formula	symmetry	system	method	remark	result	expt.
orthorhombic LaAuZn2Si	Imm2	-	r2SCAN	-	electron-phonon mass enhancement parameter λ 0.400; mean free path of electrons at room temperature 8.312 nm	-
orthorhombic Zn3ScS4	Cmmm	-	PBEsol	-	electron-phonon mass enhancement parameter λ 0.314; mean free path of electrons at room temperature 8.005 nm	-
Zr4O	Pm-3m	-	r2SCAN	-	electron-phonon mass enhancement parameter λ 0.418; mean free path of electrons at room temperature 5.831 nm	-
orthorhombic Zr3HfCN3	Amm2	lattice fixed to that of Zr3NbCN3	PBEsol	-	electron-phonon mass enhancement parameter λ 0.496; mean free path of electrons at room temperature 8.223 nm	-
Ti2V2N3	C2/m	-	r2SCAN	-	electron-phonon mass enhancement parameter λ 0.712; mean free path of electrons at room temperature 2.268 nm	-
cubic ZrTi3C4	Pm-3m	-	PBEsol	-	electron-phonon mass enhancement parameter λ 0.205; mean free path of electrons at room temperature 17.47 nm	-
cubic tantalum	Im-3m	-	r2SCAN	-	electron-phonon mass enhancement parameter λ 1.016; mean free path of electrons at room temperature 3.371 nm	electron–phonon coupling constant 0.65
rocksalt tantalum carbide	-	[001], [110] shear strain component = +2.25%	r2SCAN	doubtful	electron-phonon mass enhancement parameter λ 0.982; mean free path of electrons at room temperature 3.614 nm	unstrained TaC (Fm-3m): electron–phonon coupling constant 0.62
β-Sn	I41/amd	+1.2% biaxial strain in the (100) plane	PBEsol	-	electron-phonon mass enhancement parameter λ 0.842; mean free path of electrons at room temperature 8.539 nm	unstrained Sn (I41/amd): electron–phonon coupling constant 0.6 (by McMillan's formula, inverted McMillan formula from Tc and the Debye temperature)
SrRhNi	Imma	on the lattice of CaRhNi	r2SCAN	-	electron-phonon mass enhancement parameter λ 0.226; mean free path of electrons at room temperature 8.761 nm	-
bct indium	-	ε = +1.6% along [110], all other strain components zero	r2SCAN	-	electron-phonon mass enhancement parameter λ 1.314; mean free path of electrons at room temperature 6.594 nm	unstrained In (I4/mmm): electron–phonon coupling constant 0.8 (recommended thermodynamic lambda)
orthorhombic ZrNbB4	Pmma	superlattice with 2/2 periodicity	r2SCAN	-	electron-phonon mass enhancement parameter λ 0.559; mean free path of electrons at room temperature 7.974 nm	-
orthorhombic WNbSi	Pmmn	-	r2SCAN	-	electron-phonon mass enhancement parameter λ 0.493; mean free path of electrons at room temperature 4.510 nm	-
monoclinic WMoN	P2/m	-	PBEsol	-	electron-phonon mass enhancement parameter λ 0.695; mean free path of electrons at room temperature 3.550 nm	-
monoclinic Sc4SiSeS2	P2/m	-	r2SCAN	-	electron-phonon mass enhancement parameter λ 0.301; mean free path of electrons at room temperature 7.833 nm	-
Rh3Pt	Cmmm	-	r2SCAN	-	electron-phonon mass enhancement parameter λ 0.449; mean free path of electrons at room temperature 5.866 nm	-
orthorhombic Ta2NbCN2	Ama2	lattice fixed to that of Ta2VCN2	r2SCAN	-	electron-phonon mass enhancement parameter λ 0.334; mean free path of electrons at room temperature 9.430 nm	-
orthorhombic NbNiPt2	Pmmn	-	r2SCAN	-	electron-phonon mass enhancement parameter λ 0.268; mean free path of electrons at room temperature 9.252 nm	-
NbSi	P213	-	r2SCAN	-	electron-phonon mass enhancement parameter λ 0.469; mean free path of electrons at room temperature 5.430 nm	-
cubic NbLiCu4	F-43m	-	r2SCAN	-	electron-phonon mass enhancement parameter λ 0.595; mean free path of electrons at room temperature 2.710 nm	-
hexagonal VMo3N4	P-6m2	[0001], [1-100] shear strain component = +1.2%	PBEsol	-	electron-phonon mass enhancement parameter λ 0.655; mean free path of electrons at room temperature 4.906 nm	-
orthorhombic NbMo2	Cmme	-	r2SCAN	-	electron-phonon mass enhancement parameter λ 0.341; mean free path of electrons at room temperature 12.13 nm	-
Heusler TiRu2Al	Fm-3m	-	r2SCAN	-	electron-phonon mass enhancement parameter λ 0.519; mean free path of electrons at room temperature 3.937 nm	-
cubic TiNb6In	Pm-3	-	PBEsol	doubtful	electron-phonon mass enhancement parameter λ 0.888; mean free path of electrons at room temperature 1.434 nm	-
Ca2CuSi	Amm2	-	r2SCAN	-	electron-phonon mass enhancement parameter λ 0.258; mean free path of electrons at room temperature 8.486 nm	-
face-centered cubic silver	-	+2% strain applied along the [110] axis	PBEsol	-	electron-phonon mass enhancement parameter λ 0.127; mean free path of electrons at room temperature 51.75 nm	unstrained Ag (Fm-3m): electron–phonon coupling constant 0.1 (empirical, from tunnelling, Tc and specific heat)
Zr2AgAl3	R-3m	-	PBEsol	doubtful: two programs disagree under PBEsol	electron-phonon mass enhancement parameter λ 0.250	-
Heusler LuAu2In	-	-	r2SCAN	-	electron-phonon mass enhancement parameter λ 0.672; mean free path of electrons at room temperature 6.532 nm	-
tetragonal cobalt aluminide	P4/mmm	-	PBEsol	-	electron-phonon mass enhancement parameter λ 0.062; mean free path of electrons at room temperature 64.33 nm	-
orthorhombic CaLa2CuAl3Ge2	Amm2	-	r2SCAN	-	electron-phonon mass enhancement parameter λ 0.867; mean free path of electrons at room temperature 2.811 nm	-
Ti2Al3	Fdd2	-	r2SCAN	-	electron-phonon mass enhancement parameter λ 0.246; mean free path of electrons at room temperature 6.765 nm	-
alpha-titanium	P63/mmc	ε_biax = +0.5% in the (10-10) plane	r2SCAN	-	electron-phonon mass enhancement parameter λ 0.569; mean free path of electrons at room temperature 2.848 nm	unstrained Ti (P63/mmc): electron–phonon coupling constant 0.38 (by McMillan's formula, from Tc and Debye temperature, mu* = 0.13)